Computed values

[DFT (r2SCAN)] BaB2SnO6 in R-3 (remark: doubtful): average lattice thermal conductivity at 300 K = 4.063 W/(m K), in-plane (⊥ c) lattice thermal conductivity at 300 K = 4.931 W/(m K), lattice thermal conductivity κL along c at 300 K = 2.328 W/(m K), lattice thermal conductivity (κxx + κyy + κzz)/3 at 300 K with one isotope per element = 4.104 W/(m K); vs experiment: thermal conductivity 5.4 W/(m K) (low-temperature cofired ceramic), thermal conductivity 5.4 W/(m K) (commercial low-temperature co-fired ceramic), thermal conductivity 5.3 W/(m K) (dolomite type, ceramic)
[PET-OMat-S+D3(BJ) (machine-learned potential)] Cu2 S4 Sn1 Zn1 in I-4, tetragonal, -1.5% uniaxial strain along [001]: average lattice thermal conductivity at 300 K = 9.786 W/(m K), in-plane (⊥ c) lattice thermal conductivity at 300 K = 9.792 W/(m K), lattice thermal conductivity κL along c at 300 K = 9.775 W/(m K), lattice thermal conductivity (κxx + κyy + κzz)/3 at 300 K with one isotope per element = 9.958 W/(m K); vs experiment: unstrained Cu2 S4 Sn1 Zn1 (I-4): thermal conductivity 5.1 W/(m K) (single crystal, 295 K, 3-omega method), thermal conductivity 4.72 W/(m K) (300 K)
[PET-OMat-S (machine-learned potential)] wurtzite ZnS in P63mc, +4.5% shear strain between [0001] and [11-20]: average lattice thermal conductivity at 300 K = 30.17 W/(m K), in-plane (⊥ c) lattice thermal conductivity at 300 K = 30.21 W/(m K), lattice thermal conductivity κL along c at 300 K = 30.09 W/(m K), lattice thermal conductivity (κxx + κyy + κzz)/3 at 300 K with one isotope per element = 32.73 W/(m K); vs experiment: unstrained ZnS (F-43m): thermal conductivity 27 W/(m K) (m-ZnS grade); unstrained ZnS (phase not stated): thermal conductivity 27 W/(m K) (grade ZnS(m)); unstrained ZnS (wurtzite, P63mc): thermal conductivity 27 W/(m K) (in the basal plane)
[PET-MAD-S 1.6 (machine-learned potential)] SiSn in Pmm2: average lattice thermal conductivity at 300 K = 28.11 W/(m K), lattice thermal conductivity (κxx + κyy + κzz)/3 at 300 K with one isotope per element = 30.86 W/(m K)
[PET-OMat-S+D3(BJ) (machine-learned potential)] Cd3 Mg2 Te5 in Imm2, orthorhombic: average lattice thermal conductivity at 300 K = 2.889 W/(m K), lattice thermal conductivity (κxx + κyy + κzz)/3 at 300 K with one isotope per element = 2.925 W/(m K)
[DFT (r2SCAN)] Ge1 O8 Zr3 in C2/m, monoclinic (remark: doubtful): average lattice thermal conductivity at 300 K = 6.680 W/(m K), lattice thermal conductivity (κxx + κyy + κzz)/3 at 300 K with one isotope per element = 6.729 W/(m K)
[DFT (r2SCAN)] wurtzite ZnO, +3% shear strain between [0001] and [11-20]: average lattice thermal conductivity at 300 K = 46.76 W/(m K), in-plane (⊥ c) lattice thermal conductivity at 300 K = 44.70 W/(m K), lattice thermal conductivity κL along c at 300 K = 50.88 W/(m K), lattice thermal conductivity (κxx + κyy + κzz)/3 at 300 K with one isotope per element = 51.90 W/(m K); vs experiment: unstrained ZnO (P63mc): thermal conductivity 54 W/(m K) (300 K, handbook value), thermal conductivity 54 W/(m K) (single crystal, along c, 300 K); unstrained ZnO (wurtzite, P63mc): thermal conductivity 60 W/(m K) (in the basal plane)
[PET-OMAD-S (machine-learned potential)] Ge1 Si7 in P3m1, trigonal: average lattice thermal conductivity at 300 K = 50.88 W/(m K), in-plane (⊥ c) lattice thermal conductivity at 300 K = 59.60 W/(m K), lattice thermal conductivity κL along c at 300 K = 33.44 W/(m K), lattice thermal conductivity (κxx + κyy + κzz)/3 at 300 K with one isotope per element = 55.66 W/(m K)
[DFT (r2SCAN)] Br1 Cd1 Li1 S1 in P3m1, trigonal: average lattice thermal conductivity at 300 K = 5.154 W/(m K), in-plane (⊥ c) lattice thermal conductivity at 300 K = 5.564 W/(m K), lattice thermal conductivity κL along c at 300 K = 4.334 W/(m K), lattice thermal conductivity (κxx + κyy + κzz)/3 at 300 K with one isotope per element = 5.252 W/(m K)
[PET-OMAD-S+D3(BJ) (machine-learned potential)] 1T-ZrS2 in P-3m1, trigonal: average lattice thermal conductivity at 300 K = 12.53 W/(m K), in-plane (⊥ c) lattice thermal conductivity at 300 K = 16.40 W/(m K), lattice thermal conductivity κL along c at 300 K = 4.791 W/(m K), lattice thermal conductivity (κxx + κyy + κzz)/3 at 300 K with one isotope per element = 12.85 W/(m K); vs experiment: thermal conductivity 2.22 W/(m K)
[PET-MAD-S 1.6+D3(BJ) (machine-learned potential)] LaSeCl in Pnma: average lattice thermal conductivity at 300 K = 2.318 W/(m K), lattice thermal conductivity (κxx + κyy + κzz)/3 at 300 K with one isotope per element = 2.340 W/(m K)
[PET-MAD-S 1.6 (machine-learned potential)] InAlN2 in P3m1, -0.8% uniaxial strain along [1-100]: average lattice thermal conductivity at 300 K = 96.08 W/(m K), in-plane (⊥ c) lattice thermal conductivity at 300 K = 105.9 W/(m K), lattice thermal conductivity κL along c at 300 K = 76.42 W/(m K), lattice thermal conductivity (κxx + κyy + κzz)/3 at 300 K with one isotope per element = 97.29 W/(m K)
[PET-OMat-S (machine-learned potential)] Ca1 Mg2 Sb2 in P-3m1, trigonal, +1% uniaxial strain along [11-20]: average lattice thermal conductivity at 300 K = 4.213 W/(m K), in-plane (⊥ c) lattice thermal conductivity at 300 K = 4.306 W/(m K), lattice thermal conductivity κL along c at 300 K = 4.027 W/(m K), lattice thermal conductivity (κxx + κyy + κzz)/3 at 300 K with one isotope per element = 4.254 W/(m K); vs experiment: unstrained Ca1 Mg2 Sb2 (P-3m1): thermal conductivity 4.55 W/(m K) (polycrystal, 295 K, laser flash)
[PET-MAD-S 1.6 (machine-learned potential)] Hg1 Mg3 S4 in P-43m, cubic, at 4 GPa: average lattice thermal conductivity at 300 K = 4.276 W/(m K), lattice thermal conductivity (κxx + κyy + κzz)/3 at 300 K with one isotope per element = 4.351 W/(m K)
[PET-MAD-S 1.6 (machine-learned potential)] Ga2 N1 P1 in Pmc2_1, orthorhombic: average lattice thermal conductivity at 300 K = 56.14 W/(m K), lattice thermal conductivity (κxx + κyy + κzz)/3 at 300 K with one isotope per element = 58.05 W/(m K)
[PET-OMat-S (machine-learned potential)] zinc-blende InSb, +1.5% biaxial strain in the (111) plane: average lattice thermal conductivity at 300 K = 10.54 W/(m K), in-plane (⊥ c) lattice thermal conductivity at 300 K = 10.85 W/(m K), lattice thermal conductivity κL along c at 300 K = 9.921 W/(m K), lattice thermal conductivity (κxx + κyy + κzz)/3 at 300 K with one isotope per element = 10.59 W/(m K); vs experiment: InSb (F-43m): thermal conductivity 18 W/(m K) (1e+17 carriers per cm³, 273 K, n-type); unstrained InSb (F-43m): thermal conductivity 0.18 W/(cm K) (300 K), thermal conductivity 0.17 W/(cm K) (273 K)